| Formula | Symmetry | System | Method | Remark | Result | experiment |
|---|---|---|---|---|---|---|
| monoclinic Cr₂WB₃ | C2/m | - | DFT (PBE) | - | E_form -0.45 eV per atom | - |
| monoclinic Ti₃HfN₄ | C2/m | under biaxial strain of +2.4% in the (100) plane | LAK | - | computed electronic band gap 0.00 eV | - |
| hexagonal Al₂NiAg | P-6m2 | - | DFT (PBE) | - | E_form -0.27 eV per atom | - |
| NbSeI₂ | - | isolated sheet | DFT (LDA) | - | conduction band minimum below the vacuum level 4.83 eV | - |
| tetragonal AlGaP₂ | P-4m2 | under biaxial strain of -1.6% in the (100) plane | PET-OMat-S (machine-learned potential) | - | average volume per atom 20.4 Å³ per atom | - |
| orthorhombic tellurium (Te) | Pbam | P = 4 GPa | WC | doubtful: it includes the strain energy of another functional's geometry | enthalpy with the Pm-3m phase taken as zero 3.36 meV/atom | - |
| Y-123 (Cu₃Ba₂YO₇) | - | ε_[100] = -1%, uniaxial | PET-MAD-S 1.6 (machine-learned potential) | - | average volume per atom 13.2 Å³ per atom | unstrained Cu3Ba2YO7 (Pmmm): volume = 13.30 Å³/atom (diffraction) |
| rock-salt sodium fluoride | Fm-3m | ε_[110] = -2%, uniaxial | GW (G0W0 from PBE) | - | computed electronic band gap 10.38 eV | unstrained NaF (Fm-3m): band gap = 11.5 eV (approximate) |
| AgP₂BiSe₆ | - | isolated sheet, both in-plane lattice constants changed by +3% | revPBE+D3(BJ) | - | average electron effective mass 0.24 m₀ | - |
| CdInAlO4 | Imma | +2.4% biaxial strain in the (001) plane | DFT (PBE) | - | average electron effective mass 0.20 m₀ | - |
| hexagonal VTaN₂ | P-6m2 | under biaxial strain of +1% in the (0001) plane | DFT (r2SCAN) | - | lowest optical phonon frequency at Γ (imaginary shown as negative) 216.6 1/cm | - |
| trigonal copper aluminum ditelluride (CuAlTe₂) | P3m1 | under biaxial strain of -3% in the (0001) plane | PET-OMAD-S (machine-learned potential) | - | elastic strain energy 17.60 meV/atom; mean in-plane stress (negative in compression) -3.351 GPa | - |